{"compound": "SnTi3", "space_group": "Pm-3m", "system": "+3.38% shear strain between [110] and [001]", "method": "GGA-PBEsol", "computed band gap Eg [eV]": 0.00}
{"compound": "Zn2Cu2Sr3As4", "space_group": "P-3m1", "method": "WC", "computed band gap Eg [eV]": 0.00}
{"compound": "NbHf4C4", "space_group": "I4/m", "system": "-1% biaxial strain in the (001) plane", "method": "TPSS", "computed band gap Eg [eV]": 0.00}
{"compound": "MgPbZn2Te4", "space_group": "Amm2", "system": "on the lattice of MgCdZn2Te4", "method": "ωB97X", "computed band gap Eg [eV]": 4.60}
{"compound": "AgLi3Sr4Te4F4", "space_group": "I-42m", "system": "-2% uniaxial strain along [110]", "method": "GLLB-SC", "computed band gap Eg [eV]": 3.89}
{"compound": "Al2InSc3N6", "space_group": "Amm2", "system": "-1.2% uniaxial strain along [010]", "method": "HSE", "computed band gap Eg [eV]": 1.73}
{"compound": "InGa5P6", "space_group": "Pmm2", "system": "+1.5% shear strain between [100] and [010]", "method": "HSE06@PBE", "remark": "doubtful: the k-points may have missed a band edge, or a crossing of bands", "computed band gap Eg [eV]": 2.12}
{"compound": "Zr3S2Se2Te2", "space_group": "P3m1", "system": "P3m1 order with 33% unlike pairs", "method": "HSE06+D3(BJ)", "computed band gap Eg [eV]": 0.00}
{"compound": "Be2Mg3Se2Te3", "space_group": "Imm2", "method": "DD-r2SCANH", "computed band gap Eg [eV]": 3.39}
{"compound": "C7H3F2Sb", "space_group": "P21/m", "method": "r2SCAN+D4", "computed band gap Eg [eV]": 0.00}
{"compound": "Sn3ReS2Se6", "space_group": "P3m1", "method": "HSE", "computed band gap Eg [eV]": 0.00}
{"compound": "Sc2AsSb", "space_group": "R-3m", "method": "HSE03", "computed band gap Eg [eV]": 0.00}
{"compound": "HgZn2Se2Te", "space_group": "Cm", "method": "QSGW", "computed band gap Eg [eV]": 1.79}
{"compound": "Ni15CoFe4", "space_group": "P4/mmm", "system": "-1% uniaxial strain along [110]", "method": "HISS", "computed band gap Eg [eV]": 0.00}
{"compound": "Pd5CrTe", "space_group": "P4/mmm", "method": "HSE", "computed band gap Eg [eV]": 0.00}
{"compound": "AuCd-type PtNb", "method": "PBEsol+DMFT", "computed band gap Eg [eV]": 0.00, "experiment": "PtNb (phase not stated): band gap 0 eV (a metal, no gap)"}
{"compound": "K2NiF4-type Ca2GeO4", "system": "+1% uniaxial strain along [110]", "method": "vdW-DF-cx", "computed band gap Eg [eV]": 2.71}
{"compound": "Cs3SbO4", "space_group": "Imm2", "method": "DD-r2SCANH", "computed band gap Eg [eV]": 6.21}
{"compound": "PdPtFe6", "space_group": "Fm-3m", "system": "+0.5% uniaxial strain along [001]", "method": "PBEsol+DMFT", "computed band gap Eg [eV]": 0.00}
{"compound": "NiPt2Fe3", "space_group": "C2/m", "system": "at 9 GPa", "method": "HSE", "computed band gap Eg [eV]": 0.00}
{"compound": "InAlHgS2Te2", "space_group": "C2", "method": "HSE06@PBE", "computed band gap Eg [eV]": 1.51}
{"compound": "Cd3MgS2TeSe", "space_group": "Pm", "system": "on the lattice of MgZn3S2TeSe", "method": "HSE", "computed band gap Eg [eV]": 1.89}
{"compound": "TiHfS4", "space_group": "C2/m", "method": "DFT-LDA", "computed band gap Eg [eV]": 0.00}
{"compound": "Pd6FeMg", "space_group": "Cmcm", "method": "GGA-PBEsol", "computed band gap Eg [eV]": 0.00}
{"compound": "W2TaS2Se4", "space_group": "P3m1", "system": "at 2 GPa", "method": "HSE06+D3(BJ)", "computed band gap Eg [eV]": 0.00}
{"compound": "Heusler MnCo2Si", "space_group": "Fm-3m", "system": "-2.4% biaxial strain in the (001) plane", "method": "HSE", "computed band gap Eg [eV]": 0.00, "experiment": "unstrained MnCo2Si (full-Heusler, Fm-3m): band gap 0 eV (metallic, no gap)"}
{"compound": "CoInF6", "space_group": "R-3", "method": "WC", "computed band gap Eg [eV]": 0.00}
{"compound": "MgZrCoIn", "space_group": "F-43m", "method": "GGA-PBEsol", "computed band gap Eg [eV]": 0.41}
{"compound": "C4H9NO4Se", "space_group": "Pc", "method": "DD-r2SCANH", "computed band gap Eg [eV]": 7.28}
{"compound": "Wadsley–Roth WNb12O33", "system": "+0.5% biaxial strain in the (100) plane", "method": "RS-DDH", "computed band gap Eg [eV]": 3.72}
{"compound": "Al5GaN5As", "space_group": "P1", "method": "HSE", "computed band gap Eg [eV]": 1.81}
{"compound": "TiZrO4", "space_group": "P-421m", "system": "+2% uniaxial strain along [001], other dimensions held", "method": "GW (G0W0 from r2SCAN)", "computed band gap Eg [eV]": 3.76, "experiment": "unstrained TiZrO4 (alloy, Pbcn): band gap 3.65 eV (diffuse reflectance at room temperature)"}